Measurements on MgSiP2 (chalcopyrite, I-42d) find a band gap of 2.03 eV. Within HSE, magnesium silicon diphosphide (MgSiP2) (P-4m2, No. 115) is found to have a calculated Eg^dir of 1.54 eV.
In experiments on LiI (P63mc), the optical gap is 6.12 eV (film, exciton spectrum). Within HSE, LiI (P63mc) is found to have a calculated band-gap energy of 5.5 eV.
Within HSE, Ba2OBr2 (P-3m1, No. 164) is found to have a calculated Eg^dir of 4.38 eV.
Within HSE, K2In2SiS4 (P21, No. 4) is found to have a calculated Eg^dir of 2.51 eV.
Within GGA-PBEsol, intermetallic LuScOsPt (F-43m, No. 216) is found to have a mean atomic volume of 17 Å3/atom.
Within r²SCAN, Pt2CuSi (P4/mmm) is found to have a total magnetic moment per atom of 0.0 Bohr magnetons per atom.
Within GGA-PBEsol, intermetallic TiHg4 (Im-3m, No. 229) is found to have a calculated density of 10.80 g/cm³ and a D(EF) of 0.86 per eV per atom.
scheelite-type SrZnF4 was studied in DD-r2SCANH with spin-orbit coupling, where its calculated band-gap energy equals 11.1 eV.